Calculated properties

Calculations on Cr2Rh3Cu (P4/mmm) with rMGGAC yield a density of states within about 0.2 eV of the Fermi level of 0.937 states/eV per atom.

With DFT (PBEsol), we obtain for Hf7Si (I4/mmm) a density of states within about 0.2 eV of the Fermi level of 1.155 states/eV per atom.

Calculations on MoPt2S6 (C2/m) with r2SCAN+rVV10 yield a density of states within about 0.2 eV of the Fermi level of 0.152 states/eV per atom, a spin polarisation near the Fermi level of 86.94 % and a largest spin moment on one atom of 1.668 μB.

Calculations on Ta5W3 (Im-3m) with optB86b-vdW yield a density of states within about 0.2 eV of the Fermi level of 0.932 states/eV per atom.

With rSCAN, we obtain for GaGe (F-43m) a density of states within about 0.2 eV of the Fermi level of 0.572 states/eV per atom and a mean Fermi velocity of 7.831 10⁵ m/s.

With hybrid DFT (HSE06), we obtain for Hf4Ni3Au (Pm) a density of states within about 0.2 eV of the Fermi level of 0.434 states/eV per atom.

With DFT-LDA, we obtain for MnFeAu4Ga2 (P4/mmm) a density of states within about 0.2 eV of the Fermi level of 0.719 states/eV per atom, a spin polarisation near the Fermi level of -58.59 %, an elastic constant C11 of 214.6 GPa, an elastic constant C12 of 100.8 GPa, an elastic constant C13 of 156.6 GPa and an elastic constant C33 of 159.5 GPa.

Calculations on Nb3Mo3PbGe (R3) (+3% uniaxial strain along [0001], other dimensions held) with OFR2 yield a density of states within about 0.2 eV of the Fermi level of 0.461 states/eV per atom.

Calculations on YSc2Pd3 (P4/mmm) (at 5 GPa) with DFT (PBEsol) yield a density of states within about 0.2 eV of the Fermi level of 0.664 states/eV per atom.

With DFT (r2SCAN), we obtain for Cu2Sb-type MnAlGe (P4/nmm) a density of states within about 0.2 eV of the Fermi level of 0.341 states/eV per atom, a spin polarisation near the Fermi level of 33.92 % and a largest spin moment on one atom of 2.278 μB. As measured, MnAlGe (P4/nmm) has an ordered moment of 1.4 μB (powder, for Mn, neutron diffraction).

Calculations on D022 TaPd3 (I4/mmm) (+1% biaxial strain in the (110) plane) with LDA (VWN) yield a density of states within about 0.2 eV of the Fermi level of 0.372 states/eV per atom and a mean Fermi velocity of 5.158 10⁵ m/s.

Calculations on V3Te4 (C2/m) with DFT (PBEsol) yield a density of states within about 0.2 eV of the Fermi level of 0.755 states/eV per atom, a spin polarisation near the Fermi level of 10.50 % and a largest spin moment on one atom of 1.680 μB.